According to PET-OMat-S (machine-learned potential), B2 VRu (initial space group P4/mmm) has a bulk modulus of 227 GPa.

At the DFT (r2SCAN) level, In₃Ga₂As₂Sb₃ (R3m, rhombohedral) shows a volume of 30.2 Å³ per atom.

When C10H10Cl4N2Pt (C2/m) is measured, b = 11.695 Å (single crystal, 173 K, single-crystal X-ray diffraction, on the paper's own axes). According to r²SCAN+D3(BJ), C₁₀H₁₀Cl₄N₂Pt (C2/m, monoclinic) (under 1 GPa) has a lattice constant a of 9.923 Å, a lattice constant b of 11.55 Å, a lattice constant c of 6.666 Å, a density of 2.788 g/cm³, a mean distance to the nearest neighbour of 1.322 Å and a shortest distance from Cl to its first shell of neighbours of 2.302 Å.

According to r²SCAN+D3(BJ), TeF₆ (Im3̄m, cubic) (under 6 GPa) has an elastic constant C11 of 164.3 GPa, an elastic constant C12 of 10.94 GPa and an elastic constant C44 of -10.82 GPa.

Measurements on unstrained ZnS (4H, P63mc) find a = 3.82, c = 12.48 Å. Measurements on unstrained ZnS (wurtzite, P63mc) find a density of 4.102 g/cm³. At the hybrid DFT (HSE06) level, 4H-ZnS (biaxially strained by +1% in the (112̄0) plane) shows a lattice constant a of 3.858 Å, a lattice constant c of 12.67 Å, a density of 3.997 g/cm³, a mean distance to the nearest neighbour of 2.356 Å, a shortest distance from S to its first shell of neighbours of 2.355 Å and a longest distance from S to its first shell of neighbours of 2.370 Å.

As measured, Pt3Sn (Pm-3m) has a formation enthalpy of -200 kJ/mol (give or take 0.022, at 298 K, by direct calorimetry). At the OFR2 level, Pt₃Sn (Fm3̄m, cubic) shows an energy of formation of -0.22 eV per atom.

At the PBEsol+SOC level, MnFeGe (Pmmn, orthorhombic) shows a net moment of 1.58 μB per atom.

According to DFT-PBEsol, 1T-TaS₂ (P3̄m1, trigonal) (uniaxial strain ∥ [112̄0]: -2.25%) has a density of states within about 0.2 eV of the Fermi level of 0.490 states/eV per atom and a mean Fermi velocity of 5.400 10⁵ m/s.

At the DFT (LDA) level, NiAgCu₂ (P2/m, monoclinic) shows a volume of 12.0 Å³ per atom.

At the GAM level, TiCoCuZn (F-43m) (remark: doubtful) shows a bulk modulus of 113 GPa.

At the mTASK level, Bi₄As₂O₃ (P3̄m1, trigonal) shows a hole mass (harmonic mean over directions) of 0.401 m_e.

At the RS-DDH level, Ge₂H₄O₂SSe (Pc, monoclinic) (under 1 GPa) shows a calculated band gap of 3.93 eV.

According to DFT (r2SCAN), Ta2Sn2S7Se (P3m1) (+1.5% shear strain between [11-20] and [1-100]) has a density of states within about 0.4 eV of the Fermi level of 0.302 states/eV per atom.

According to DFT (r2SCAN), La2Pd2Au3 (C2/m) (-1.5% biaxial strain in the (010) plane) has a lattice constant a of 9.924 Å, a lattice constant b of 4.487 Å, a lattice constant c of 7.169 Å, a density of 11.95 g/cm³, a mean distance to the nearest neighbour of 2.848 Å and a shortest distance from Au to its first shell of neighbours of 2.808 Å.

At the DFT-PBEsol level, Sc₄SnSe₃ (Cmmm, orthorhombic) shows a density of states within about 0.2 eV of the Fermi level of 0.463 states/eV per atom, a shear modulus (Hill average) of 45.26 GPa, a Young's modulus (Hill average) of 114.6 GPa, a Poisson's ratio (Hill average) of 0.266, a longitudinal speed of sound in a polycrystal of 5.165 km/s and a transverse speed of sound in a polycrystal of 2.915 km/s.

At the sX-LDA level, AgNCO (Pm) (remark: doubtful: it includes the strain energy of another functional's geometry) shows an energy relative to the Cmcm order of 44.01 meV/atom.

According to rev-vdW-DF2, Ga2SSe2 (P-3m1) has an energy of formation of -0.48 eV per atom.

At the vdW-DF-C09 level, Co₂CrGaO₆ (R3, rhombohedral) (biaxially strained by +1.6% in the (0001) plane) shows a largest spin moment on one atom of 2.473 μB.

According to DFT-PBEsol, WCo3 (Pm-3n) (spins ferromagnetic) has an energy of formation of 0.10 eV per atom.

In the lab, unstrained CaC2 (P-1) shows a volume of 16.32 Å³/atom (diffraction). At the optB88-vdW level, CaC₂ (I4/mmm, tetragonal) (biaxially strained by +3% in the (001) plane) shows a volume of 16.7 Å³ per atom.

At the DFT (r2SCAN) level, PtGe₄S₃Te₂ (I4mm, tetragonal) shows an energy of formation of 0.01 eV per atom.

According to BEEF-vdW, BeZn₃TeS₃ (Amm2, orthorhombic) has a hole mass (harmonic mean over directions) of 0.357 m_e and a median energy of the optical transitions of 5.708 eV.

At the rMS-RPBEl level, Ag2AlO4 (I41/a) (remark: doubtful: the average over energy may be far from the value at the Fermi level itself, and can even change the other way) shows a density of states within about 0.4 eV of the Fermi level of 0.505 states/eV per atom.

According to LDA+U, Na₃Li₃Zn₂NiO₆ (P31m, trigonal) has a net moment of 0.13 μB per atom.